Simulation summary

In the lab, TiO2 (P42/mnm) shows a smallest direct gap of 3.2 eV (rutile).
Q: What does rSCAN give for rutile TiO$_2$?
A: The calculated smallest direct gap is 2.201 eV.

Task: estimate the DFT-LDA result for Na$_2$S(010) (Pnma) (10.8 Å thick).
Answer: calculated smallest direct gap 1.555 eV

As measured, bulk CaSe (Fm-3m) has a smallest direct gap of 4.9 eV.
Task: estimate the GLLB-SC result for the (001) surface of rock-salt CaSe (Fm-3m) (8.9 Å film).
Answer: calculated smallest direct gap 4.525 eV

Experimentally, bulk Zn2CaSb2 (P-3m1) has a band gap of 0.26 eV (polycrystal, thermal gap from the Seebeck maximum).
Q: What does DFT (PBE) give for Zn$_2$CaSb$_2$(10$\bar{1}$1) (P$\bar{3}$m1) (10.4 Å thick)?
A: The calculated smallest direct gap is 0.722 eV.

Task: estimate the DFT (PBEsol) result for InCl(001) (Cmcm) (6.7 Å thick).
Answer: calculated smallest direct gap 2.041 eV

As measured, bulk AlP (zincblende, F-43m) has a smallest direct gap of 3.63 eV (4 K, optical).
Task: estimate the PBE+D3(BJ) result for cubic AlP(110) (17.4 Å thick).
Answer: calculated smallest direct gap 1.571 eV

Q: What does HSEsol give for SnKAs (P6$_3$mc)?
A: The calculated smallest direct gap is 0.816 eV.

Task: estimate the DFT (PBE) result for the (010) surface of GaNbO4 (Cmmm) (6.7 Å film).
Answer: calculated smallest direct gap 2.929 eV

Q: What does DFT-LDA give for a 2D sheet of 1T-HfS$_2$ (P$\bar{3}$m1) (3-layer stack)?
A: The calculated smallest direct gap is 1.755 eV.

Task: estimate the DFT (PBE) result for Ir$_2$Se$_3$(010) (Pbcn) (12.6 Å thick) (remark: doubtful: the gap is so narrow that the bands may be crossed or inverted).
Answer: calculated smallest direct gap 0.142 eV

Task: estimate the r²SCAN+D3(BJ) result for a 2D sheet of In$_2$SeS (Pm) (2-layer stack).
Answer: calculated smallest direct gap 1.693 eV

Q: What does DFT (PBE) give for AlGa$_4$P$_5$ (Imm2)?
A: The calculated smallest direct gap is 1.766 eV.

Task: estimate the r2SCAN meta-GGA result for Ga$_2$BSbAs$_2$(11$\bar{2}$0) (P3m1) (3.9 Å thick).
Answer: calculated smallest direct gap 1.767 eV

Task: estimate the DFT (PBE) result for half-Heusler CoZrSb(110) (10.8 Å thick) (remark: doubtful: the gap is so narrow that the bands may be crossed or inverted).
Answer: calculated smallest direct gap 0.206 eV

As measured, bulk NbYBa2O6 (Fm-3m) has a band gap of 3.8 eV (powder, diffuse reflectance).
Task: estimate the r²SCAN+rVV10 result for cubic double perovskite NbYBa$_2$O$_6$(110) (9.0 Å thick).
Answer: calculated smallest direct gap 2.624 eV

Q: What does HSE06 hybrid DFT give for Si$_3$GeSn$_2$(100) (Imm2) (4.2 Å thick hydrogen-passivated film)?
A: The calculated smallest direct gap is 2.059 eV.

Task: estimate the HSE06@PBE result for SnSiO$_4$(100) (P$\bar{4}$2$_1$m) (8.9 Å thick).
Answer: calculated smallest direct gap 3.789 eV

Q: What does HSE06@PBE give for a slab cut parallel to the (001) plane of SiO$_2$ (thickness ≈ 9 Å, S substituted for the outermost O)?
A: The calculated smallest direct gap is 4.240 eV.

Q: What does r2SCAN meta-GGA give for the (11-20) surface of Sr2H3I (P-3m1) (10.6 Å film)?
A: The calculated smallest direct gap is 2.838 eV.

Q: What does DFT (PBEsol) give for Rb2Pd3Se4 (Fddd)?
A: The calculated smallest direct gap is 0.965 eV.

In the lab, bulk MgSr2B2O6 (C2/m) shows an optical gap of 7.21 eV (single crystal, UV cut-off edge in transmission).
Task: estimate the DFT (PBEsol) result for MgSr$_2$B$_2$O$_6$(100) (C2/m) (12.0 Å thick).
Answer: calculated smallest direct gap 3.364 eV

Task: estimate the HSE06 hybrid DFT result for the (100) surface of ScNbSi2 (Pmn21) (3.7 Å film) (remark: doubtful: the step to a band edge, which was taken from another method's bands, may not hold here).
Answer: calculated smallest direct gap 0.279 eV

In experiments on bulk PbSe (rocksalt, Fm-3m), the smallest direct gap is 0.29 eV (300 K).
Task: estimate the PW91 result for a sheet of PbSe (Cmcm) (2 layers).
Answer: calculated smallest direct gap 1.063 eV

When bulk Bi2Te3 (R-3m) is measured, the smallest direct gap is 0.18 eV.
Task: estimate the PBE+D3(BJ) result for a 2D sheet of Bi$_2$Te$_3$ (R$\bar{3}$m) (3-layer stack).
Answer: calculated smallest direct gap 0.459 eV

Q: What does r2SCAN meta-GGA give for a 2D sheet of GaYSe$_3$ (P3m1) (thickness 1 layer)?
A: The calculated smallest direct gap is 0.362 eV.

Task: estimate the DFT (PBEsol) result for MoW$_2$S$_3$Se$_3$ (Cm).
Answer: calculated smallest direct gap 1.516 eV

Task: estimate the PW91 result for OsCaSrH$_6$ (F$\bar{4}$3m).
Answer: calculated smallest direct gap 2.587 eV

When bulk MgGeP2 (sphalerite, F-43m) is measured, the band gap is 2.0 eV.
Task: estimate the HSE06@PBE result for MgGeP$_2$(110) (I$\bar{4}$2d) (8.2 Å thick).
Answer: calculated smallest direct gap 1.803 eV

Task: estimate the HSE06+D3(BJ) result for Bi$_2$O$_2$S (I4/mmm).
Answer: calculated smallest direct gap 2.310 eV

In experiments on BP (F-43m), the smallest direct gap is 4.25 eV (film, photo- and electroreflectance).
Task: estimate the HSE06+D3(BJ) result for wurtzite BP(10$\bar{1}$0) (5.5 Å thick).
Answer: calculated smallest direct gap 2.538 eV

Q: What does HSE06@PBE give for a slab cut parallel to the (110) plane of ZnLiN (approximately 10 Å thick)?
A: The calculated smallest direct gap is 1.487 eV.

Q: What does optB86b-vdW give for Ga2AlAs3 (P3m1)?
A: The calculated smallest direct gap is 0.714 eV.